Simulation summary

compound, symmetry, system, measured, method, remark, result
TiVB₂, Amm2, "SL with (m, n) = (1, 1)", -, DFT (r2SCAN), -, mass density 5.123 g/cm³; average nearest-neighbor distance 2.041 Å; cell length a 3.001 Å; unit-cell edge length b 3.137 Å; cell parameter along the c axis 8.294 Å; average distance from V to its 7 nearest neighbors 2.305 Å
Hg₅ZnSeSTe₄, P3m1, "SL with (m, n) = (1, 1)", -, DFT (PBEsol), -, atomic volume 30.9 Å^3/atom
CsRbMg₂Sb₂, P4mm, -, -, EV93, -, hole conductivity effective mass (directional harmonic mean) 0.543 mₑ
ordered Zr₀.₅Ti₀.₅Mn₂, F-43m, -, -, DFT (r2SCAN), doubtful, atomic volume 14.0 Å^3/atom
Mg₄Ta₂Pd₃Pt₃, Pmma, "SL with (m, n) = (2, 2)", -, DFT-LDA, -, calculated energy gap 0.00 eV
Ni₂Au, P-3m1, -, -, DFT (PBEsol), -, mass density 13.43 g/cm³; average nearest-neighbor distance 2.490 Å; cell length a 2.688 Å; cell parameter along the c axis 6.208 Å; average distance from Au to its 12 nearest neighbors 2.688 Å
Zn₄S₂SeTe, P-4m2, -, -, DFT (r2SCAN), -, atomic volume 22.4 Å^3/atom
WRh2Co, Ama2, -, -, DFT (r2SCAN), -, calculated energy gap 0.00 eV
C11b TaNi₂, -, -, -, vdW-DF3-opt2, -, D(E) averaged from about 0.4 eV below to about 0.4 eV above E_F 0.496 states/eV per atom
Sr₃CaCu₂Sb₂, P-4m2, -, -, hybrid DFT (HSE06), -, calculated energy gap 0.42 eV
CdHgSn₂Se₂, Pmma, "SL with (m, n) = (2, 2)", -, r²SCAN-L, -, reflectance at 589 nm 53.19 %; extinction coefficient k at 589 nm 3.016; RI at 193 nm 0.830; extinction coefficient k at 193 nm 1.528
SiGeSe₂S₂, P2₁, "SL with (m, n) = (2, 2)", -, vdW-DF-C09, -, electron effective mass m* 1.13 mₑ
Hf2Ge, I4/mcm, -, -, PET-OMat-S (machine-learned potential), -, atomic volume 19.4 Å^3/atom
GaVO₄ (gallium vanadate), I-4, -, -, DFT (r2SCAN), -, calculated energy gap 3.71 eV
Sc₂TaNbN₄, R3m, "SL with (m, n) = (1, 1)", -, DFT-LDA, -, D(E) averaged from about 0.4 eV below to about 0.4 eV above E_F 0.102 states/eV per atom
LaYIr2As2, Imm2, 1 + 1 superlattice, -, DFT (PBEsol), -, D(E) averaged from about 0.4 eV below to about 0.4 eV above E_F 0.557 states/eV per atom
TiCr2, Fd-3m, -, TiCr2 (P63/mmc): volume 14.05 Å³/atom (diffraction), MS-B86bl, -, atomic volume 13.1 Å^3/atom
PdAl, Pnma, -, "PdAl (rhombohedral, R-3): density 7.75 g/cm³ (298 K, X-ray density, X-ray diffraction)", DFT (r2SCAN), -, mass density 7.711 g/cm³; average nearest-neighbor distance 2.567 Å; cell length a 4.986 Å; unit-cell edge length b 4.403 Å; cell parameter along the c axis 5.234 Å; average distance from Al to its 6 nearest neighbors 2.643 Å
LaSc3As4, Cmmm, -, -, BEEF-vdW, -, D(E) averaged from about 0.4 eV below to about 0.4 eV above E_F 0.153 states/eV per atom
Fe₃AlSi₂, P4/mmm, -, -, DFT (PBEsol), -, formation energy per atom -0.57 eV atom⁻¹
Ta₂CSeTe, -, "atomically thin sheet, two monolayers in the same orientation, tellurium above tantalum", -, r²SCAN+D3(BJ), -, D(E) averaged from about 0.2 eV below to about 0.2 eV above E_F 0.177 states/eV per atom; binding energy per unit area between the two layers 0.546 J m-2
chalcopyrite CuBS₂, -, -, -, SevenNet-0+D3(BJ) (machine-learned potential), -, atomic volume 13.7 Å^3/atom
LaAlY₂Ag₄, P4/nmm, "SL with (m, n) = (2, 2)", -, mBEEF, doubtful: it includes the strain energy of another functional's geometry, formation energy per atom -0.35 eV atom⁻¹
3R-niobium diselenide, R3m, -, -, rVV10, -, elastic constant C33 53.50 GPa; elastic constant C44 9.68 GPa; polycrystalline Poisson's ratio ν (Hill average) 0.284
TaTiW₂, Pmma, "SL with (m, n) = (2, 2)", -, EAM (force field), -, atomic volume 16.7 Å^3/atom
Hf₄ZnSn, P4/mmm, "SL with (m, n) = (1, 1)", -, SCAN, -, D(E) averaged from about 0.4 eV below to about 0.4 eV above E_F 0.592 states/eV per atom
TiNbCoNiCu₂, P-3m1, "SL with (m, n) = (2, 2)", -, DFT (PBEsol), -, atomic volume 12.6 Å^3/atom
Y3Sc3Zn2N2, R-3m, 2 + 2 superlattice, -, r²SCAN-L, -, D(E) averaged from about 0.4 eV below to about 0.4 eV above E_F 0.736 states/eV per atom
NbTiMoCo, P4mm, -, -, DFT (r2SCAN), -, D(E) averaged from about 0.4 eV below to about 0.4 eV above E_F 0.851 states/eV per atom
BaHOBr, P6₃mc, -, -, r²SCAN50, -, calculated energy gap 8.50 eV
Sc₄Ir₂CoNi, R-3m, "SL with (m, n) = (1, 1)", -, AM05, -, D(E) averaged from about 0.4 eV below to about 0.4 eV above E_F 0.517 states/eV per atom
In₂GaAlSb₂As₂, Cm, "SL with (m, n) = (2, 2)", -, LAK, doubtful: it includes the strain energy of another functional's geometry, formation energy per atom -0.34 eV atom⁻¹